Computed values

Calculations on an atomically thin sheet of GeSe (+6% in-plane biaxial strain) with r²SCAN yield an electron affinity of 3.77 eV.
With GGA-PBEsol, we obtain for TiTaWCo9 in P3m1 (+1.2% [0001] uniaxial strain) a volume of 11.3 Å^3/atom.
With GGA-PBE, we obtain for Sn in C2/m (pressure: 0.5 GPa) a theoretical band gap of 0.00 eV. As measured, Sn (α, Fd-3m) at ambient pressure has a band gap of 0.0 eV (0 K).
With LAK, we obtain for ordered PtPdGe0.5Si1.5 in Pm a mean density of states in a window of roughly ±0.2 eV centred on EF of 0.225 states/eV per atom.
With SCAN, we obtain for CdCu5 in P6/mmm a mean density of states in a window of roughly ±0.2 eV centred on EF of 0.317 states/eV per atom.
With r²SCAN, we obtain for SnCdSe2 in P4/mmm (-1.2% [001] uniaxial strain) a mean density of states in a window of roughly ±0.2 eV centred on EF of 0.166 states/eV per atom, a strain energy per atom of 1.468 meV per atom and a longitudinal stress in uniaxial tension (+) or compression (−) of -1.489 GPa.
With PET-OMAD-S (machine-learned potential), we obtain for Ag6PAs in P4/mmm (remark: without LO-TO splitting) a highest phonon wavenumber at q = 0 (without LO–TO splitting) of 163 cm⁻¹.
With GLLB-SC, we obtain for Zn2SSe in P3m1 a theoretical smallest direct gap of 2.591 eV.
Calculations on HfVSe4 in Pc ((001) in-plane biaxial strain of +0.75%) with GGA-PBEsol yield a total magnetic moment per atom of 0.17 μB/atom.
With RPBE, we obtain for SnPbGe2 in P-4m2 a volume of 32.6 Å^3/atom.
With GGA-PBEsol, we obtain for MgIn2HfO6 in P-3m1 (+1.5% uniaxial strain along [11-20]) a total (electronic + ionic) dielectric constant of 19.8.
Calculations on Au3AsS3 in R3c with GGA-PBEsol yield a formation enthalpy of -0.05 eV atom⁻¹.
With LAK, we obtain for Pb2ZnO3 in C2/m (cell parameters taken from Sn2ZnO3) a theoretical smallest direct gap of 1.862 eV.
With GGA-PBEsol, we obtain for Cu2AlBC2 in P-6m2 a density of 5.279 g cm⁻³, an average nearest-neighbor distance of 1.999 angstrom, an a-axis length of 3.101 angstrom, a lattice parameter c of 7.136 angstrom and a Cu-site bond length averaged over the 18 nearest neighbours of 2.720 angstrom.
With rSCAN, we obtain for ordered PtSi0.25Ge0.75 in Pm a volume of 16.1 Å^3/atom.
With GGA-PBEsol, we obtain for CuBiS2 in P3m1 a volume of 22.5 Å^3/atom. In the lab, CuBiS2 (Pnma) shows a volume of 21.85 Å³/atom (diffraction).
With LAK, we obtain for ordered PbSi1.5Ge0.5C2 in P3m1 a mean density of states in a window of roughly ±0.2 eV centred on EF of 0.145 states/eV per atom.
Calculations on Li4TaCo3O8 in R-3m (-3% [0001] uniaxial strain) with RPBE yield a total magnetic moment per atom of 0.62 μB/atom.
Calculations on Li3AgO3 in P4_2/mnm with SevenNet-0 (machine-learned potential) yield a K0 of 66 GPa.
Calculations on ordered SrHf0.5Zr0.5O3 in I4/m ((001) plane strained biaxially by +1.6%, remaining dimensions unchanged) with GGA-PBEsol yield an electron effective mass of 0.64 mₑ.
With PET-OMat-S (machine-learned potential), we obtain for RuCo4Ni2 in Cm a formation enthalpy of 0.08 eV atom⁻¹.
Calculations on NdOCl in Cmme (+1% [100] uniaxial strain) with GGA-PBE yield an a-axis length of 5.718 angstrom, a cell length b of 5.694 angstrom, a lattice parameter c of 6.886 angstrom, a density of 5.798 g cm⁻³, an average nearest-neighbor distance of 2.611 angstrom and a minimum first-shell distance around O of 2.342 angstrom.
With PET-MAD-S 1.6 (machine-learned potential), we obtain for HfZrCN in P3m1 (remark: without LO-TO splitting) a highest phonon wavenumber at q = 0 (without LO–TO splitting) of 689 cm⁻¹.
With GGA-PBEsol, we obtain for BaSr2Zr3O9 in P4/mmm a formation enthalpy of -3.38 eV atom⁻¹.
Calculations on ordered Si0.5Ge0.5 in R-3m with GGA-PBEsol yield a volume of 21.5 Å^3/atom.
With HSE06@PBE, we obtain for a sheet of BiAsSe2Te a theoretical band gap of 1.13 eV.
Calculations on zinc-blende GaSb (+2% [001] uniaxial strain) with GGA-PBE yield a strain energy per atom of 1.865 meV per atom and a longitudinal stress in uniaxial tension (+) or compression (−) of 1.107 GPa.
Calculations on La2FeAlO6 in P4/mmm with PET-OMat-S (machine-learned potential) yield a second-order elastic constant C44 of 116.2 GPa.
With MACE-MPA-0 (machine-learned potential), we obtain for GdGa2AlO6 in R3 a second-order elastic constant C44 of 59.41 GPa, a Hill-averaged Poisson ratio of 0.325, a polycrystalline P-wave velocity of 6.261 km s⁻¹, a polycrystalline transverse sound velocity of 3.190 km s⁻¹ and a Debye characteristic temperature from elastic data of 480.6 K.
Calculations on rutile HfO2 with revTPSS yield a volume of 12.5 Å^3/atom. Measurements on HfO2 (P21/c) find a volume of 11.53 Å³/atom (diffraction).
Calculations on orthorhombic Ca2Sn (+2.25% [010]/[100] shear strain) with GGA-PBE yield an average nearest-neighbor distance of 3.217 angstrom, a minimum first-shell distance around Sn of 3.151 angstrom and a longest Sn–neighbour distance in the first coordination sphere of 3.730 angstrom.
With GGA-PBEsol, we obtain for Al6P5As in P3m1 an a-axis length of 3.891 angstrom, a lattice parameter c of 19.06 angstrom, a density of 2.603 g cm⁻³, an average nearest-neighbor distance of 2.373 angstrom, a minimum first-shell distance around P of 2.366 angstrom and a longest P–neighbour distance in the first coordination sphere of 2.377 angstrom.